r²SCAN gives orthorhombic WNbSi₂ [Immm] an electronic DOS in a window of about ±0.2 eV centered on the Fermi energy of 0.515 states/eV per atom and an average v_F of 7.217 10⁵ m/s.
rev-vdW-DF2 predicts that monoclinic MgSnGe₂O₄ [Cm] has an orientationally averaged effective hole mass (harmonic average) of 1.566 mₑ.
PBEsol predicts that tetragonal RuRh₂CoAl₄ [P4mm] (ε_biax = -2.25% in the (001) plane) has an atomic volume of 12.4 Å3/atom.
EAM (force field) gives rhombohedral PtCu₂Al [R3m] (remark: without LO-TO splitting) a highest Γ-point phonon frequency of 304 cm-1.
HSE06@PBE predicts that InGaO3 [R32] (-2.25% biaxial strain in the (0001) plane, other dimensions held) has a calculated electronic band gap of 3.28 eV. When unstrained InGaO3 (β-Ga2O3 type, C2/m) is measured, the band gap is 3.3 eV (approximate).
rev-vdW-DF2 predicts that Al4PAs2Sb [Pmm2] has a calculated minimum direct band gap of 1.020 eV.
PBE+D3(BJ) predicts that trigonal In₂S₂Se [P-3m1] has an electronic DOS in a window of about ±0.2 eV centered on the Fermi energy of 0.354 states/eV per atom.
r²SCAN predicts that tetragonal Sc₅AlN₆ [P4/mmm] (remark: without LO-TO splitting) has a highest Γ-point phonon frequency of 807 cm-1.
PET-OMat-S (machine-learned potential) predicts that monoclinic ordered Y₃Sc₀.₅In₀.₅N₄ [P2/m] has a bulk elastic modulus of 157 GPa.
PBE predicts that tetragonal PbGeC₂ [P-4m2] (+2% strain along [110], no Poisson relaxation) (remark: without LO-TO splitting) has a highest Γ-point phonon frequency of 596 cm-1.
PBEsol predicts that tetragonal NbGa₃ [I4/mmm] (pressurized to 5 GPa) has a ΔV/V_0 of -3.308 %.
PBE gives NbRuCoAl [P4mm] a bulk elastic modulus of 200 GPa.
PW91 predicts that monoclinic LuFe₂O₄ [C2/m] has a net magnetic moment μ of 0.00 μB/atom. As measured, LuFe2O4 (R-3m) has a net moment of 0.414 μB/atom (a saturated moment, from the magnetisation).
RPBE predicts that orthorhombic ordered Zr₀.₅Ti₀.₅Ge [Pmmn] has an E_f of -0.50 eV per atom.
r²SCAN gives rhombohedral Tl₂Cr₃TaO₈ [R-3m] a net magnetic moment μ of 0.00 μB/atom.
GFN1-xTB (tight binding) predicts that trigonal ordered In₀.₅Ga₀.₅N [P3m1] (ε_biax = +1% in the (0001) plane) (remark: without LO-TO splitting) has a highest Γ-point phonon frequency of 461 cm-1.